Calculated properties

According to hybrid DFT (HSE06), NbSeCl in P-3m1 has a calculated energy band gap of 1.22 eV.
At the hybrid DFT (HSE06) level, Br5ClGa2Sr in P212121, orthorhombic shows a calculated energy band gap of 4.45 eV.
At the HSE06+D3 level, Cl6HfHg3 in R-3, rhombohedral shows a calculated energy band gap of 3.10 eV.
According to G0W0 with spin-orbit coupling, Cs2F6NaSb in Fm-3m, cubic has a calculated energy band gap of 7.08 eV.
At the DFT (r2SCAN) level, NaNdTi2O6 in Pmc21 (remark: 4f levels left out) shows a calculated energy band gap of 3.05 eV.
According to DD-RSH-CAM with spin-orbit coupling, Ca2N2Sr in P-3m1, trigonal has a calculated energy band gap of 2.97 eV.
According to hybrid DFT (HSE06), Tl2Sn2Te3 in C2/m has a calculated energy band gap of 0.52 eV.
According to hybrid DFT (HSE06), KNbSTe in P63mc, hexagonal has a calculated energy band gap of 1.14 eV.
At the hybrid DFT (HSE06) level, NaNb3O9Zn in Cc, monoclinic shows a calculated energy band gap of 3.84 eV.
According to hybrid DFT (HSE06), GeHgSe4Zn in I-4, tetragonal has a calculated energy band gap of 1.59 eV.
According to r²SCAN+rVV10, Br3IZn in Fddd, orthorhombic has a calculated energy band gap of 1.54 eV.
According to DFT (LDA), AlC2LiN4 in Pnnm, orthorhombic has a calculated energy band gap of 3.00 eV.
Experimentally, MoO3 (Pnma) has a band gap of 2.9 eV (crystalline). At the hybrid DFT (HSE06) level, MoO3-II shows a calculated energy band gap of 3.30 eV.
At the hybrid DFT (HSE06) level, SrCrO3 in P4/mmm shows a calculated energy band gap of 2.01 eV.
According to hybrid DFT (HSE06), F23Hg6Na3Sn4 in P1, triclinic has a calculated energy band gap of 3.43 eV.
According to hybrid DFT (HSE06), BaIr2P2 in P3121, trigonal has a calculated energy band gap of 0.50 eV.
At the DFT (PBE) level, CuSn in P6/mmm, hexagonal shows a calculated energy band gap of 0.00 eV.
At the QSGW level, Li4O3Zn in I-4m2, tetragonal shows a calculated energy band gap of 7.63 eV.
According to hybrid DFT (HSE06), Sc2Te3 in R-3c, rhombohedral has a calculated energy band gap of 1.05 eV.
In the lab, CuTaN2 (R-3m) shows an optical gap of 1.5 eV (powder, diffuse reflectance). According to hybrid DFT (HSE06), delafossite CuTaN2 in R-3m has a calculated energy band gap of 1.51 eV.
According to r²SCAN+D4, LiNb2Se4 in Pmma has a calculated energy band gap of 0.00 eV.
At the DFT (PBEsol) level, Cu2NaO4Y in P4/mmm, tetragonal shows a calculated energy band gap of 0.00 eV.
At the hybrid DFT (HSE06) level, S3TiTl2 in Cmcm, orthorhombic shows a calculated energy band gap of 1.53 eV.
At the HSE06 with spin-orbit coupling level, TlBS2 in R-3m shows a calculated energy band gap of 2.32 eV.
At the hybrid DFT (HSE06) level, elpasolite F6GaKRb2 in Fm-3m, cubic shows a calculated energy band gap of 8.46 eV.
At the DFT (r2SCAN) level, C2LuNb in R-3m, rhombohedral shows a calculated energy band gap of 0.00 eV.
At the DFT (r2SCAN) level, Ti2Pd2In in P4/mbm shows a calculated energy band gap of 0.00 eV.
According to hybrid DFT (HSE06), BCs3N2 in C2/c, monoclinic has a calculated energy band gap of 2.68 eV.
At the r²SCAN+rVV10 level, In5Sn2 in R-3m, rhombohedral shows a calculated energy band gap of 0.00 eV.
At the r²SCAN+rVV10 level, La4In4TeI in P-6m2 shows a calculated energy band gap of 0.00 eV.
According to hybrid DFT (HSE06), B2F7Rb in C2, monoclinic has a calculated energy band gap of 10.34 eV.
According to G0W0 with spin-orbit coupling, BaPbF6 in Cmme has a calculated energy band gap of 6.24 eV.